{"compound": "SnSi4CGe4", "space_group": "I-4m2", "method": "MACE-MPA-0 (machine-learned potential)", "lowest zone-center optical phonon frequency (negative if imaginary) [cm^-1]": 42.46}
{"compound": "TiNbPd8", "space_group": "P4/m", "method": "hybrid DFT (HSE06)", "electronic DOS in a window of about ±0.2 eV centered on the Fermi energy [states/eV per atom]": 0.622}
{"compound": "C2H6N10O2", "space_group": "P-1", "system": "biaxial ε_∥ = +2%, (001) plane", "method": "r2SCAN+D4", "calculated E_g [eV]": 3.62}
{"compound": "TaW2", "space_group": "Fd-3m", "method": "DFT (r2SCAN)", "bulk modulus B [GPa]": 272}
{"compound": "C6H11AuCl2S3", "space_group": "P212121", "system": "+2% [001] uniaxial strain, lateral dimensions fixed", "method": "r2SCAN+D3(BJ)-ATM", "average electron effective mass [mₑ]": 2.60}
{"compound": "Zr2WTiTe8", "space_group": "C2/m", "system": "-1.5% biaxial strain in the (100) plane", "method": "r2SCAN+rVV10", "lattice parameter along the a axis [Å]": 13.66, "lattice parameter b [Å]": 7.522, "lattice parameter c [Å]": 6.493, "mass density [g/cm³]": 7.141, "average distance from each atom to its closest neighbor [Å]": 2.788, "shortest Zr nearest-neighbour distance [Å]": 2.853}
{"compound": "TaP", "space_group": "I41md", "system": "+2% [001] uniaxial strain, lateral dimensions fixed", "method": "DFT (r2SCAN)", "elastic strain energy [meV per atom]": 5.750, "tension-positive uniaxial stress [GPa]": 5.925}
{"compound": "Cr2Hf2C3", "space_group": "R3m", "method": "PET-OMat-S (machine-learned potential)", "lowest zone-center optical phonon frequency (negative if imaginary) [cm^-1]": 99.58}
{"compound": "CdPb3S3Se", "space_group": "Pmmm", "system": "in the MgPb3S3Se lattice", "method": "DFT (r2SCAN)", "calculated lowest direct bandgap [eV]": 0.444}
{"compound": "C3H20N4S10", "space_group": "Fmm2", "method": "SevenNet-l3i5+D3(BJ) (machine-learned potential)", "remark": "without LO-TO splitting", "highest optical phonon frequency at Γ [cm^-1]": 3033}
{"compound": "Ni2AuCuIn8", "space_group": "P422", "method": "DFT (PBEsol)", "lowest zone-center optical phonon frequency (negative if imaginary) [cm^-1]": 55.12}
{"compound": "CaRh3Ga2", "space_group": "P6/mmm", "method": "hybrid DFT (HSE06)", "formation energy from the elements [eV/atom]": -0.80}
{"compound": "Au2In", "space_group": "Pnma", "method": "PET-OMat-S (machine-learned potential)", "formation energy from the elements [eV/atom]": -0.17}
{"compound": "Bi6O8Te", "space_group": "R-3", "method": "DFT (r2SCAN)", "cell volume per atom [Å³/atom]": 21.4}
{"compound": "Co2Al3", "space_group": "P-3m1", "method": "DFT (PBEsol)", "formation energy from the elements [eV/atom]": -0.46}
{"compound": "CoPdSi2", "space_group": "P21", "method": "WC", "electronic DOS in a window of about ±0.2 eV centered on the Fermi energy [states/eV per atom]": 0.431}
{"compound": "LiSc4Ru2", "space_group": "R-3m", "method": "PET-OMat-S (machine-learned potential)", "bulk modulus B [GPa]": 85}
{"compound": "In2Ga2Te3Se3", "space_group": "Cm", "method": "GW (G₀W₀@r2SCAN)", "calculated E_g [eV]": 1.16}
{"compound": "PtN2O2", "space_group": "R-3m", "method": "DFT-LDA", "calculated lowest direct bandgap [eV]": 2.161}
{"compound": "Mn", "space_group": "Fm-3m", "system": "external pressure of 10 GPa", "method": "PBEsol+DMFT", "largest lasting magnetic moment of any d shell in the paramagnetic regime [μB]": 0.433, "max. instantaneous d moment [μB]": 2.040, "quasi-particle mass in units of the bare band mass": 1.599}
{"compound": "Ag2PdSn", "space_group": "P3m1", "method": "DFT (PBEsol)", "electronic DOS in a window of about ±0.2 eV centered on the Fermi energy [states/eV per atom]": 0.320}
{"compound": "MgZnC", "space_group": "P42/mmc", "method": "DFT (PBEsol)", "median of the optical transition energies [eV]": 3.609, "energy difference ΔE with respect to the F-43m ordered configuration [meV per atom]": 78.14}
{"compound": "OF2", "space_group": "Pnma", "method": "DD-r2SCANH", "calculated lowest direct bandgap [eV]": 10.21}
{"compound": "HfPt2P2", "space_group": "P-3m1", "method": "hybrid DFT (HSE06)", "remark": "doubtful: it includes the strain energy of another functional's geometry", "formation energy from the elements [eV/atom]": -0.86}
{"compound": "GaHfZr2N4", "space_group": "P2/m", "method": "DFT (r2SCAN)", "bulk modulus B [GPa]": 247}
{"compound": "ZrSe", "space_group": "P63/mmc", "method": "DFT-LDA", "formation energy from the elements [eV/atom]": -1.46}
{"compound": "Ti4CoCu8Al3", "space_group": "P4/mmm", "system": "at 8 GPa", "method": "PBEsol+DMFT", "largest lasting magnetic moment of any d shell in the paramagnetic regime [μB]": 0.750, "max. instantaneous d moment [μB]": 1.692, "quasi-particle mass in units of the bare band mass": 1.548}
{"compound": "Ta3NbO10", "space_group": "P1", "method": "DD-RSH-CAM", "calculated lowest direct bandgap [eV]": 5.349}
{"compound": "CoPd3", "space_group": "P63/mmc", "method": "AM05+SOC", "electronic DOS in a window of about ±0.2 eV centered on the Fermi energy [states/eV per atom]": 1.452, "max. atomic spin moment m_s [μB]": 2.099, "largest single-atom μ_orb (magnitude) [μB]": 0.131, "measured": "CoPd3 (alloy, Fm-3m): ordered moment = 2 μB (for Co, neutron diffuse scattering)"}
{"compound": "Ga2AlAs2P", "space_group": "P3m1", "method": "DFT (PBEsol)", "formation energy from the elements [eV/atom]": -0.37}
{"compound": "C6H6S6", "space_group": "P21/c", "system": "external pressure of 3 GPa", "method": "r2SCAN+D3(BJ)", "cell volume per atom [Å³/atom]": 11.6, "measured": "C6H6S6 (P21/c) at ambient pressure: volume = 13.81 Å³/atom (293 K, diffraction)"}
{"compound": "CsLiTeBr4Cl2", "space_group": "C2", "method": "hybrid DFT (HSE06)", "cell volume per atom [Å³/atom]": 37.6}